Computed values

When LaSnSbO6 in P312 is calculated with r2SCAN, the atomic volume is 14 A^3/atom. When HfTaN2 in Pbcm is calculated with r2SCAN, the atomic volume is 11 A^3/atom. We ran r²SCAN+rVV10 on Tl2ReTcS4 in P1 and found that its atomic volume is 23 A^3/atom. When GeRuTe in Pmn21 is calculated with optB86b-vdW, the atomic volume is 20 A^3/atom. We ran r2SCAN on LiAlWSiN4 in R3m and found that its atomic volume is 10 A^3/atom. Measurements on Rb2Pt3S4 (Fmmm) find a volume of 25.59 Å³/atom (diffraction). When Rb2Pt3S4 in Fmmm is calculated with r2SCAN, the atomic volume is 25 A^3/atom. We ran r²SCAN+rVV10 on Al4SbAs3 in P-43m and found that its atomic volume is 24 A^3/atom. We ran r²SCAN+U on Y2CrTaO7 in Imma and found that its atomic volume is 12 A^3/atom.